First-principles data

r2SCAN+rVV10 predicts that Ca2BeP2 in #72 has a bulk modulus B of 67 GPa.
r2SCAN+U+rVV10 predicts that NiWO4 in P2/c has a bulk modulus B of 181 GPa. Experimentally, it has a bulk modulus of 137 GPa (monoclinic wolframite, powder, high-pressure synchrotron XRD).
r2SCAN gives BeGeN2 in #26 a bulk modulus B of 212 GPa.
r2SCAN gives MgCoGaO4 in #74 a bulk modulus B of 208 GPa.